Relaxed structures from a DFT study of Sn on Se's site in GeSe2 (I-42d)

They can include metastable forms and reference structures, such as a clean host or a free molecule. Learned potentials proposed many of the starting structures, and made any amorphous part.

A periodic cell (Ge16Se31Sn, charge +4), relaxed in r2SCAN+rVV10:
48
Lattice="-11.5864 0 0 0 -11.5864 0 -5.7932 -5.7932 9.6418" pbc="T T T"
Ge -11.644 -5.849 0.147
Ge -5.763 -5.832 0.08
Se -1.549 -1.378 0.898
Se -7.099 -1.438 0.972
Se -4.209 -10.137 1.24
Se -10.174 -4.296 1.158
Se -4.336 -4.31 1.223
Se -7.187 -7.326 1.283
Sn -8.987 -11 1.534
Se -1.55 -7.185 1.478
Ge -11.693 -2.811 2.157
Ge -5.695 -8.729 2.44
Ge -5.753 -2.889 2.452
Se -9.77 -7.458 3.348
Se -10.307 -12.86 3.436
Ge -12.057 -7.92 3.423
Se -13.077 -4.156 3.514
Se -7.382 -4.241 3.481
Se -4.387 -12.924 3.59
Se -7.097 -10.244 3.737
Se -4.353 -7.36 3.795
Se -12.924 -10.077 3.855
Ge -8.798 -14.338 4.651
Ge -2.913 -14.341 4.774
Ge -3.051 -8.908 5.021
Ge -8.622 -8.832 4.966
Se -10.328 -4.259 5.697
Se -13.004 -7.348 5.948
Se -4.31 -4.298 5.926
Se -7.334 -13.068 5.982
Se -13.106 -12.954 6.064
Se -10.15 -10.154 6.135
Se -7.241 -7.087 6.077
Se -4.485 -10.171 6.34
Ge -8.862 -5.501 7.007
Ge -14.365 -5.631 7.084
Ge -8.731 -11.676 7.301
Ge -14.583 -11.697 7.425
Se -7.138 -15.933 8.157
Se -10.155 -7.069 8.221
Se -13.05 -15.786 8.485
Se -10.144 -13.104 8.516
Se -7.292 -10.262 8.505
Ge -6.301 -6.531 8.533
Se -16.016 -13.159 8.643
Se -13.077 -10.25 8.555
Se -15.602 -7.085 8.613
Ge -11.444 -17.22 9.549

A periodic cell (Ge16Se31Sn, charge +3, atomic moments summing to 0.7 μB), relaxed in r2SCAN+rVV10 with forces of up to 0.12 eV/Å left:
48
Lattice="-11.5864 0 0 0 -11.5864 0 -5.7932 -5.7932 9.6418" pbc="T T T"
Ge -5.767 -5.75 0.07
Ge -0.098 -5.752 0.118
Se -7.047 -1.489 0.986
Se -4.194 -10.118 1.189
Se -7.182 -7.29 1.222
Se -10.245 -4.23 1.204
Se -4.322 -4.291 1.274
Se -1.362 -1.082 1.28
Sn -9.077 -11.141 1.403
Se -1.643 -7.09 1.378
Ge -11.708 -2.779 2.345
Ge -5.727 -8.749 2.374
Ge -5.722 -2.863 2.518
Se -9.86 -7.512 3.116
Ge -12.142 -7.907 3.295
Se -7.324 -4.245 3.546
Se -10.209 -12.888 3.553
Se -7.155 -10.267 3.615
Se -13.072 -4.189 3.642
Se -4.378 -12.914 3.695
Se -12.978 -10.072 3.734
Se -4.393 -7.36 3.73
Ge -8.729 -14.364 4.761
Ge -8.678 -8.8 4.775
Ge -2.929 -14.365 4.872
Ge -3.061 -8.89 4.947
Se -7.298 -7.154 5.819
Se -10.272 -4.279 5.786
Se -13.015 -7.344 5.853
Se -10.157 -10.136 6.02
Se -4.33 -4.312 6.037
Se -7.285 -13.051 6.081
Se -13.111 -12.964 6.143
Se -4.463 -10.156 6.299
Ge -8.792 -5.645 6.977
Ge -14.356 -5.686 7.125
Ge -8.713 -11.57 7.268
Ge -14.572 -11.636 7.449
Se -7.114 -16.146 8.225
Se -10.153 -7.166 8.199
Se -13.017 -15.843 8.511
Se -10.148 -12.997 8.481
Se -7.296 -10.117 8.485
Se -16.041 -13.076 8.641
Se -13.098 -10.153 8.569
Se -15.511 -7.151 8.629
Ge -6.368 -6.821 8.641
Ge -11.397 -17.285 9.533

A periodic cell (Ge16Se31Sn, charge +3, atomic moments summing to 0.6 μB), relaxed in r2SCAN+rVV10:
48
Lattice="-11.5864 0 0 0 -11.5864 0 -5.7932 -5.7932 9.6418" pbc="T T T"
Ge -5.692 -0.026 0.018
Ge -0.189 -5.785 0.203
Sn -9.083 -9.3 0.878
Se -4.221 -10.148 1.177
Se -10.295 -4.287 1.241
Se -7.186 -1.403 1.223
Se -4.394 -4.426 1.3
Se -1.503 -1.232 1.304
Se -7.155 -7.277 1.42
Se -1.654 -7.229 1.408
Ge -11.752 -2.825 2.411
Ge -5.7 -8.869 2.478
Ge -5.807 -2.892 2.457
Se -9.915 -7.402 3.281
Ge -12.205 -7.902 3.417
Se -7.373 -10.292 3.462
Se -10.262 -12.985 3.579
Se -7.332 -4.292 3.586
Se -4.425 -13.002 3.684
Se -13.001 -10.117 3.723
Se -13.156 -4.264 3.654
Se -4.431 -7.424 3.822
Ge -8.677 -8.821 4.84
Ge -8.836 -2.872 4.755
Ge -2.988 -14.426 4.875
Ge -3.073 -8.977 4.982
Se -10.317 -4.44 5.798
Se -13.06 -7.368 5.87
Se -10.192 -10.166 6.028
Se -7.295 -7.237 5.965
Se -7.376 -13.152 6.081
Se -13.132 -13.017 6.129
Se -4.394 -4.347 6.059
Se -4.504 -10.22 6.325
Ge -8.851 -5.748 7.062
Ge -8.772 -11.646 7.244
Ge -14.43 -5.693 7.176
Ge -14.587 -11.7 7.424
Se -7.225 -16.171 8.314
Se -10.205 -7.255 8.319
Se -12.878 -15.862 8.384
Se -10.239 -13.063 8.447
Se -7.346 -10.216 8.476
Se -16.155 -13.125 8.607
Se -13.214 -10.183 8.62
Se -15.523 -7.099 8.706
Ge -6.342 -6.789 8.764
Ge -11.607 -11.564 9.641

A periodic cell (Ge16Se31Sn, charge +1, atomic moments summing to 0.7 μB), relaxed in r2SCAN+rVV10 with forces of up to 0.13 eV/Å left:
48
Lattice="-11.5864 0 0 0 -11.5864 0 -5.7932 -5.7932 9.6418" pbc="T T T"
Ge -5.783 -5.771 0.003
Ge -5.788 -0.083 0.008
Ge -0.091 -5.755 0.078
Sn -9.515 -9.52 0.809
Se -4.404 -10.162 1.195
Se -10.146 -4.365 1.217
Se -7.235 -1.517 1.196
Se -1.271 -1.332 1.168
Se -7.246 -7.184 1.266
Se -1.509 -7.189 1.29
Se -4.373 -4.376 1.275
Ge -5.882 -8.77 2.392
Ge -11.566 -2.864 2.397
Ge -11.508 -8.517 2.458
Ge -5.793 -2.908 2.479
Se -7.638 -10.124 3.362
Se -12.96 -10.135 3.508
Se -4.326 -13.014 3.606
Se -13.017 -4.316 3.584
Se -10.143 -13.03 3.652
Se -4.459 -7.418 3.695
Se -7.254 -4.332 3.679
Se -10.266 -7.056 3.87
Ge -14.454 -8.831 4.786
Ge -2.884 -2.897 4.788
Ge -8.691 -14.452 4.868
Ge -8.83 -8.622 4.866
Se -13.04 -7.282 5.905
Se -7.263 -12.974 6.037
Se -4.296 -10.268 6.046
Se -7.254 -7.319 6.042
Se -4.325 -4.363 5.977
Se -13.02 -13.119 6.081
Se -10.187 -10.151 6.07
Se -10.111 -4.335 6.096
Ge -14.541 -5.936 7.108
Ge -14.447 -11.693 7.285
Ge -8.711 -11.562 7.268
Ge -8.64 -5.804 7.26
Se -15.981 -7.376 8.248
Se -13.104 -16.053 8.403
Se -16.086 -13.092 8.447
Se -7.241 -10.107 8.44
Se -10.131 -7.263 8.433
Se -7.189 -15.984 8.456
Se -10.133 -13.032 8.481
Se -13.085 -10.164 8.476
Ge -17.094 -17.332 9.589

A periodic cell (Ge32Se63Sn, charge +1, atomic moments summing to 0.7 μB), relaxed in r2SCAN+rVV10:
96
Lattice="0 -11.5864 -9.6418 -11.5864 0 -9.6418 11.5864 0 -9.6418" pbc="T T T"
Se -1.372 -10.043 -25.363
Ge -2.876 -8.7 -24.112
Ge 2.766 -8.591 -24.052
Se -4.333 -10.183 -22.948
Se 1.42 -10.154 -22.884
Se -1.479 -7.25 -22.864
Ge 2.894 -11.581 -21.684
Ge 2.922 -5.813 -21.673
Se -7.292 -10.242 -20.52
Se -1.499 -10.168 -20.467
Se 4.349 -10.158 -20.472
Se -4.38 -7.246 -20.519
Se 1.44 -7.233 -20.491
Se -1.465 -4.353 -20.48
Ge -11.312 -11.552 -19.347
Ge -0.007 -5.789 -19.285
Sn -9.548 -9.536 -18.452
Se -4.404 -10.164 -18.096
Se 1.424 -10.148 -18.086
Se 7.245 -10.146 -18.083
Se -7.256 -7.189 -18.068
Se -1.447 -7.243 -18.082
Se 4.363 -7.237 -18.081
Se -4.342 -4.392 -18.089
Se 1.453 -4.355 -18.091
Se -1.269 -1.311 -18.095
Ge -5.888 -8.754 -16.925
Ge -0.02 -8.706 -16.882
Ge 5.801 -8.697 -16.888
Ge -5.772 -2.918 -16.905
Ge 0.022 -2.891 -16.901
Ge 5.787 -2.926 -16.854
Se -7.674 -10.088 -15.964
Se -1.484 -10.148 -15.697
Se 4.337 -10.147 -15.712
Se 1.421 -7.268 -15.66
Se -7.223 -4.373 -15.717
Se 4.326 -4.362 -15.668
Se -1.432 -4.336 -15.714
Se -4.306 -1.474 -15.736
Se -4.503 -7.357 -15.629
Se 7.229 -7.266 -15.648
Se 1.439 -1.486 -15.613
Se -10.274 -7.019 -15.374
Ge -2.937 -8.741 -14.471
Ge 2.889 -8.72 -14.502
Ge -8.655 -2.929 -14.517
Ge -2.882 -2.909 -14.503
Ge 8.674 -2.897 -14.458
Ge 2.919 -2.915 -14.429
Se -7.178 -1.449 -13.393
Se 1.46 -10.163 -13.275
Se -1.508 -7.226 -13.348
Se 7.233 -4.352 -13.263
Se -4.349 -4.34 -13.304
Se -1.45 -1.465 -13.281
Se 4.342 -1.431 -13.253
Se -4.34 -10.162 -13.211
Se -7.235 -7.308 -13.219
Se 4.336 -7.309 -13.249
Se 1.466 -4.394 -13.239
Se -10.074 -4.322 -13.23
Ge 2.896 -5.876 -12.05
Ge -2.926 -5.798 -12.093
Ge 8.672 -5.79 -12.051
Ge -2.895 -0.023 -12.08
Ge 8.728 -0.019 -12.027
Se -10.139 -1.572 -11.023
Se 1.287 -7.298 -10.884
Se -7.215 -4.365 -10.854
Se -1.45 -4.35 -10.927
Se -4.363 -1.478 -10.896
Se 1.43 -1.44 -10.864
Se -1.38 -10.19 -10.838
Se -4.326 -7.239 -10.845
Se 4.265 -4.391 -10.83
Se 7.267 -1.454 -10.832
Ge 5.799 -5.781 -9.682
Ge -5.776 -5.8 -9.638
Ge -0.091 -5.766 -9.615
Ge -5.788 -0.081 -9.649
Ge -0.016 -0.01 -9.644
Ge 5.808 -0.018 -9.644
Se 1.416 -4.35 -8.473
Se 4.365 -1.491 -8.472
Se -1.501 -7.173 -8.368
Se -4.35 -4.334 -8.439
Se -7.251 -1.485 -8.442
Se -1.45 -1.462 -8.436
Ge 0.089 -8.478 -7.167
Ge -0.019 -2.914 -7.233
Se 1.46 -1.49 -6.054
Se -1.471 -4.343 -6.025
Se -4.376 -1.466 -6.016
Se -1.454 -1.461 -3.634
Ge 2.883 -0.127 -2.541

A periodic cell (Ge16Se31Sn, charge +4), relaxed in HSE06:
48
Lattice="-11.5864 0 0 0 -11.5864 0 -5.7932 -5.7932 9.6418" pbc="T T T"
Ge -11.628 -5.843 0.144
Ge -5.773 -5.823 0.069
Se -1.533 -1.403 0.881
Se -7.09 -1.455 0.96
Se -4.253 -10.146 1.242
Se -10.179 -4.293 1.162
Se -4.365 -4.305 1.218
Se -7.19 -7.314 1.274
Se -1.528 -7.156 1.493
Sn -8.974 -11.032 1.564
Ge -11.679 -2.805 2.161
Ge -5.713 -8.721 2.43
Ge -5.758 -2.889 2.458
Ge -12.045 -7.908 3.425
Se -9.76 -7.456 3.358
Se -10.296 -12.871 3.451
Se -7.388 -4.229 3.483
Se -13.064 -4.144 3.508
Se -4.398 -12.939 3.601
Se -7.093 -10.226 3.746
Se -4.359 -7.372 3.78
Se -12.901 -10.05 3.868
Ge -8.788 -14.333 4.662
Ge -2.915 -14.35 4.767
Ge -3.053 -8.907 4.997
Ge -8.623 -8.826 4.973
Se -10.307 -4.238 5.714
Se -13.033 -7.358 5.936
Se -4.295 -4.319 5.908
Se -7.349 -13.051 5.991
Se -13.13 -12.972 6.072
Se -7.266 -7.08 6.089
Se -10.134 -10.143 6.151
Se -4.469 -10.182 6.315
Ge -8.858 -5.493 7.019
Ge -14.369 -5.649 7.081
Ge -8.732 -11.669 7.318
Ge -14.585 -11.692 7.418
Se -7.114 -15.958 8.146
Se -10.152 -7.054 8.216
Se -13.069 -15.813 8.489
Se -10.152 -13.089 8.52
Se -13.082 -10.252 8.537
Se -7.285 -10.267 8.519
Ge -6.292 -6.545 8.525
Se -16.011 -13.143 8.634
Se -15.597 -7.094 8.606
Ge -11.462 -17.227 9.535

A periodic cell (Ge16Se31Sn, charge +3, net moment 1 μB), relaxed in HSE06:
48
Lattice="-11.5864 0 0 0 -11.5864 0 -5.7932 -5.7932 9.6418" pbc="T T T"
Ge -5.774 -5.757 0.065
Ge -0.097 -5.744 0.129
Se -7.032 -1.489 0.986
Se -4.217 -10.129 1.188
Se -7.174 -7.301 1.222
Se -10.248 -4.223 1.21
Se -4.341 -4.301 1.265
Se -1.319 -1.064 1.276
Sn -9.064 -11.174 1.4
Se -1.634 -7.063 1.411
Ge -11.711 -2.776 2.341
Ge -5.726 -8.75 2.374
Ge -5.729 -2.872 2.509
Se -9.864 -7.52 3.117
Ge -12.133 -7.903 3.298
Se -10.2 -12.909 3.544
Se -7.33 -4.235 3.544
Se -7.158 -10.246 3.61
Se -13.064 -4.177 3.647
Se -4.386 -12.942 3.694
Se -4.387 -7.365 3.722
Se -12.982 -10.041 3.756
Ge -8.719 -14.358 4.761
Ge -8.68 -8.793 4.774
Ge -2.929 -14.372 4.873
Ge -3.075 -8.882 4.954
Se -13.032 -7.336 5.837
Se -7.318 -7.153 5.818
Se -10.245 -4.265 5.791
Se -10.144 -10.131 6.019
Se -4.316 -4.324 6.027
Se -13.127 -12.965 6.142
Se -7.298 -13.036 6.081
Se -4.463 -10.161 6.3
Ge -8.787 -5.645 6.977
Ge -14.359 -5.697 7.122
Ge -8.722 -11.568 7.272
Ge -14.577 -11.636 7.446
Se -7.108 -16.162 8.215
Se -10.14 -7.152 8.203
Se -13.025 -15.862 8.507
Se -10.15 -12.99 8.482
Se -7.293 -10.131 8.482
Se -13.103 -10.167 8.569
Se -15.509 -7.142 8.638
Ge -6.368 -6.832 8.636
Se -16.046 -13.059 8.651
Ge -11.403 -17.287 9.527

A periodic cell (Ge16Se31Sn, charge +1, net moment 1 μB), relaxed in HSE06 with forces of up to 0.11 eV/Å left:
48
Lattice="-11.5864 0 0 0 -11.5864 0 -5.7932 -5.7932 9.6418" pbc="T T T"
Ge -5.784 -5.774 -0.001
Ge -5.789 -0.074 0.018
Ge -0.081 -5.759 0.081
Sn -9.543 -9.526 0.822
Se -4.41 -10.162 1.203
Se -10.153 -4.359 1.216
Se -7.224 -1.509 1.202
Se -1.26 -1.315 1.178
Se -7.231 -7.186 1.255
Se -1.496 -7.185 1.291
Se -4.381 -4.376 1.262
Ge -5.891 -8.772 2.38
Ge -11.566 -2.865 2.39
Ge -11.498 -8.491 2.466
Ge -5.79 -2.913 2.463
Se -7.675 -10.085 3.33
Se -12.944 -10.094 3.506
Se -4.326 -13.054 3.619
Se -13.019 -4.304 3.571
Se -10.152 -13.06 3.668
Se -4.466 -7.451 3.709
Se -7.256 -4.311 3.667
Se -10.273 -7.05 3.893
Ge -14.451 -8.829 4.8
Ge -2.884 -2.917 4.8
Ge -8.678 -14.451 4.875
Ge -8.825 -8.605 4.87
Se -13.048 -7.275 5.902
Se -7.263 -12.971 6.038
Se -4.285 -10.276 6.037
Se -4.319 -4.374 5.986
Se -13.029 -13.14 6.088
Se -10.173 -10.139 6.057
Se -7.253 -7.32 6.056
Se -10.09 -4.336 6.091
Ge -14.537 -5.935 7.113
Ge -8.704 -11.553 7.249
Ge -14.456 -11.71 7.275
Ge -8.636 -5.801 7.254
Se -15.982 -7.366 8.249
Se -13.123 -16.077 8.428
Se -16.092 -13.076 8.444
Se -7.231 -10.13 8.434
Se -10.139 -7.229 8.415
Se -7.174 -16.015 8.467
Se -10.131 -13.002 8.459
Se -13.107 -10.202 8.48
Ge -17.092 -17.342 9.591

A periodic cell (Ge16Se31Sn, charge +4), relaxed in DD-RSH-CAM:
48
Lattice="-11.5864 0 0 0 -11.5864 0 -5.7932 -5.7932 9.6418" pbc="T T T"
Ge -11.629 -5.842 0.146
Ge -5.776 -5.821 0.074
Se -1.53 -1.406 0.879
Se -7.094 -1.456 0.956
Se -4.255 -10.145 1.242
Se -10.177 -4.293 1.161
Se -4.361 -4.305 1.217
Se -7.188 -7.317 1.278
Se -1.528 -7.152 1.496
Sn -8.96 -11.043 1.561
Ge -11.681 -2.81 2.158
Ge -5.712 -8.723 2.434
Ge -5.762 -2.887 2.447
Se -10.291 -12.88 3.441
Ge -12.045 -7.907 3.426
Se -9.761 -7.462 3.363
Se -7.393 -4.223 3.472
Se -13.067 -4.141 3.511
Se -4.404 -12.943 3.601
Se -7.1 -10.225 3.741
Se -4.361 -7.37 3.785
Se -12.902 -10.043 3.877
Ge -8.787 -14.333 4.662
Ge -2.918 -14.348 4.771
Ge -3.054 -8.905 5.001
Ge -8.617 -8.824 4.976
Se -10.305 -4.238 5.71
Se -13.031 -7.358 5.927
Se -4.294 -4.325 5.912
Se -7.35 -13.048 5.99
Se -13.127 -12.973 6.073
Se -10.132 -10.141 6.147
Se -7.267 -7.078 6.094
Se -4.465 -10.184 6.32
Ge -8.858 -5.496 7.015
Ge -14.36 -5.651 7.077
Ge -8.733 -11.667 7.317
Ge -14.582 -11.694 7.421
Se -7.113 -15.962 8.136
Se -10.154 -7.05 8.217
Se -13.073 -15.817 8.495
Se -10.157 -13.083 8.521
Se -13.085 -10.252 8.542
Se -7.283 -10.266 8.518
Ge -6.296 -6.547 8.522
Se -16.01 -13.141 8.638
Se -15.599 -7.079 8.606
Ge -11.467 -17.23 9.54

A periodic cell (Ge16Se31Sn, charge +3, net moment 1 μB), relaxed in DD-RSH-CAM:
48
Lattice="-11.5864 0 0 0 -11.5864 0 -5.7932 -5.7932 9.6418" pbc="T T T"
Ge -5.774 -5.758 0.066
Ge -0.097 -5.743 0.135
Se -7.031 -1.484 0.987
Se -4.225 -10.129 1.186
Se -7.17 -7.301 1.224
Se -10.248 -4.223 1.213
Se -4.347 -4.303 1.267
Se -1.314 -1.064 1.276
Sn -9.069 -11.178 1.402
Se -1.633 -7.06 1.414
Ge -11.713 -2.777 2.338
Ge -5.724 -8.748 2.376
Ge -5.732 -2.87 2.504
Se -9.867 -7.522 3.122
Ge -12.134 -7.901 3.3
Se -10.2 -12.921 3.544
Se -7.329 -4.23 3.542
Se -7.16 -10.24 3.607
Se -13.064 -4.172 3.648
Se -4.389 -12.949 3.693
Se -4.386 -7.369 3.726
Se -12.983 -10.036 3.754
Ge -8.715 -14.358 4.763
Ge -8.678 -8.79 4.774
Ge -2.928 -14.37 4.873
Ge -3.074 -8.884 4.954
Se -13.038 -7.333 5.833
Se -7.32 -7.153 5.818
Se -10.24 -4.262 5.791
Se -10.139 -10.13 6.016
Se -4.31 -4.325 6.025
Se -13.128 -12.966 6.143
Se -7.302 -13.033 6.082
Se -4.46 -10.163 6.298
Ge -8.786 -5.646 6.974
Ge -14.359 -5.696 7.123
Ge -8.725 -11.567 7.272
Ge -14.576 -11.635 7.444
Se -7.107 -16.17 8.212
Se -10.136 -7.15 8.202
Se -13.022 -15.867 8.505
Se -10.151 -12.986 8.482
Se -7.292 -10.14 8.483
Se -13.104 -10.172 8.572
Se -15.512 -7.139 8.635
Ge -6.368 -6.835 8.637
Se -16.045 -13.049 8.652
Ge -11.403 -17.29 9.525

A periodic cell (Ge16Se31Sn, charge +1, net moment 1 μB), relaxed in DD-RSH-CAM:
48
Lattice="-11.5864 0 0 0 -11.5864 0 -5.7932 -5.7932 9.6418" pbc="T T T"
Ge -5.787 -5.774 0.005
Ge -5.792 -0.073 0.017
Ge -0.081 -5.756 0.08
Sn -9.556 -9.531 0.822
Se -4.412 -10.164 1.202
Se -10.15 -4.36 1.214
Se -7.224 -1.507 1.205
Se -1.255 -1.313 1.183
Se -7.23 -7.192 1.254
Se -1.492 -7.181 1.292
Se -4.376 -4.376 1.259
Ge -5.89 -8.772 2.381
Ge -11.562 -2.868 2.39
Ge -11.501 -8.484 2.477
Ge -5.79 -2.917 2.457
Se -7.683 -10.073 3.323
Se -12.942 -10.091 3.509
Se -4.327 -13.064 3.62
Se -13.019 -4.299 3.572
Se -10.151 -13.06 3.666
Se -4.466 -7.451 3.711
Se -7.257 -4.305 3.667
Se -10.272 -7.046 3.899
Ge -14.452 -8.828 4.8
Ge -14.472 -2.921 4.806
Ge -8.679 -14.449 4.877
Ge -8.823 -8.601 4.874
Se -13.047 -7.278 5.899
Se -7.26 -12.974 6.039
Se -4.283 -10.278 6.036
Se -4.319 -4.378 5.993
Se -13.028 -13.143 6.089
Se -10.171 -10.137 6.055
Se -7.25 -7.319 6.059
Se -10.084 -4.335 6.094
Ge -14.531 -5.937 7.111
Ge -8.703 -11.554 7.244
Ge -14.458 -11.714 7.273
Ge -8.635 -5.802 7.253
Se -15.98 -7.368 8.243
Se -13.126 -16.079 8.43
Se -16.092 -13.072 8.448
Se -7.23 -10.132 8.428
Se -10.139 -7.223 8.413
Se -7.171 -16.013 8.46
Se -10.132 -12.994 8.459
Se -13.112 -10.211 8.481
Ge -17.1 -5.763 9.576

A periodic cell (Ge16Se31Sn, charge +1, net moment 1 μB), relaxed in HSE06:
48
Lattice="-11.5864 0 0 0 -11.5864 0 -5.7932 -5.7932 9.6418" pbc="T T T"
Ge -5.888 -11.506 0.034
Ge -11.573 -5.806 0.015
Se -1.474 -1.482 1.128
Se -4.42 -10.118 1.229
Se -1.273 -7.36 1.224
Se -7.232 -7.181 1.202
Se -10.152 -4.334 1.211
Se -4.362 -4.333 1.174
Se -7.238 -1.507 1.151
Sn -9.56 -10.763 1.589
Ge -11.664 -2.924 2.341
Ge -11.309 -8.704 2.446
Ge -5.792 -8.601 2.401
Ge -5.779 -2.915 2.405
Se -4.33 -13.07 3.591
Se -10.295 -12.978 3.608
Se -12.929 -10.06 3.593
Se -7.326 -9.995 3.613
Se -4.337 -7.242 3.638
Se -13.02 -4.35 3.628
Se -7.322 -4.264 3.574
Se -10.173 -7.114 3.785
Ge -8.677 -14.352 4.783
Ge -14.417 -8.68 4.787
Ge -2.913 -2.932 4.815
Ge -8.744 -8.554 4.935
Se -4.268 -10.195 5.92
Se -13.046 -13.123 6.04
Se -7.239 -12.931 5.972
Se -10.129 -10.113 6.049
Se -13.038 -7.169 6.002
Se -4.388 -4.348 6.002
Se -10.091 -4.24 6.001
Se -7.263 -7.215 6.152
Ge -14.464 -11.626 7.186
Ge -8.682 -11.554 7.244
Ge -14.619 -5.884 7.18
Ge -8.664 -5.657 7.255
Se -16.066 -7.443 8.141
Se -10.271 -7.04 8.341
Se -15.95 -13.008 8.398
Se -10.123 -13.006 8.429
Se -13.046 -10.167 8.386
Se -7.156 -15.965 8.54
Se -7.235 -10.164 8.477
Se -13.487 -15.993 8.75
Ge -11.582 -11.562 9.596
Ge -17.282 -5.984 9.559

A periodic cell (Ge16Se31Sn, charge +1, net moment 1 μB), relaxed in DD-RSH-CAM:
48
Lattice="-11.5864 0 0 0 -11.5864 0 -5.7932 -5.7932 9.6418" pbc="T T T"
Ge -5.886 -11.508 0.034
Ge -11.571 -5.807 0.013
Se -1.471 -1.486 1.126
Se -4.427 -10.117 1.23
Se -1.274 -7.354 1.221
Se -7.227 -7.18 1.201
Se -10.158 -4.337 1.214
Se -4.364 -4.335 1.178
Se -7.234 -1.506 1.153
Sn -9.57 -10.761 1.588
Ge -11.665 -2.925 2.342
Ge -11.316 -8.696 2.447
Ge -5.79 -8.598 2.403
Ge -5.779 -2.915 2.405
Se -4.329 -13.076 3.592
Se -10.295 -12.983 3.608
Se -12.926 -10.059 3.595
Se -7.322 -9.991 3.612
Se -4.335 -7.242 3.638
Se -13.02 -4.35 3.628
Se -7.318 -4.26 3.576
Se -10.172 -7.117 3.787
Ge -8.676 -14.353 4.783
Ge -14.418 -8.681 4.785
Ge -2.91 -2.933 4.815
Ge -8.74 -8.554 4.934
Se -4.262 -10.199 5.916
Se -13.049 -13.124 6.042
Se -7.243 -12.93 5.971
Se -13.046 -7.172 6.005
Se -4.385 -4.347 6
Se -10.091 -4.236 6.002
Se -10.123 -10.108 6.05
Se -7.27 -7.211 6.153
Ge -14.463 -11.626 7.188
Ge -8.681 -11.553 7.243
Ge -14.621 -5.883 7.181
Ge -8.668 -5.654 7.256
Se -16.065 -7.443 8.139
Se -10.273 -7.039 8.338
Se -15.946 -13.007 8.398
Se -10.122 -13.001 8.428
Se -13.045 -10.17 8.388
Se -7.157 -15.968 8.537
Se -7.235 -10.169 8.477
Se -13.485 -15.997 8.748
Ge -11.581 -11.561 9.597
Ge -17.285 -5.988 9.554

A periodic cell (Ge16Se31Sn, charge +1, atomic moments summing to 0.7 μB), relaxed in r2SCAN+rVV10:
48
Lattice="-11.5864 0 0 0 -11.5864 0 -5.7932 -5.7932 9.6418" pbc="T T T"
Ge -5.883 -11.502 0.037
Ge -11.58 -5.795 0.017
Se -7.243 -1.522 1.143
Se -1.507 -1.474 1.118
Se -4.389 -10.122 1.229
Se -1.295 -7.341 1.236
Se -7.239 -7.18 1.21
Se -10.142 -4.321 1.21
Se -4.363 -4.335 1.172
Sn -9.524 -10.767 1.594
Ge -11.679 -2.914 2.329
Ge -11.305 -8.71 2.421
Ge -5.786 -8.61 2.4
Ge -5.782 -2.921 2.419
Se -10.307 -12.964 3.614
Se -4.333 -13.05 3.589
Se -12.937 -10.065 3.581
Se -7.298 -10.01 3.648
Se -4.328 -7.239 3.633
Se -13.024 -4.365 3.618
Se -7.325 -4.298 3.577
Se -10.168 -7.099 3.762
Ge -8.673 -14.357 4.775
Ge -14.416 -8.686 4.796
Ge -2.913 -2.929 4.808
Ge -8.747 -8.548 4.93
Se -4.295 -10.197 5.923
Se -7.229 -12.946 5.984
Se -13.024 -7.17 6.007
Se -4.397 -4.348 5.994
Se -10.107 -4.236 5.995
Se -13.034 -13.136 6.055
Se -10.132 -10.115 6.053
Se -7.25 -7.216 6.148
Ge -14.47 -11.629 7.186
Ge -14.619 -5.885 7.182
Ge -8.68 -11.56 7.253
Ge -8.666 -5.657 7.251
Se -16.071 -7.446 8.153
Se -15.96 -13.02 8.403
Se -10.124 -13.032 8.43
Se -13.054 -10.152 8.385
Se -10.261 -7.056 8.357
Se -7.165 -15.948 8.535
Se -7.234 -10.14 8.47
Se -13.464 -15.966 8.725
Ge -11.587 -11.568 9.586
Ge -17.281 -5.964 9.578
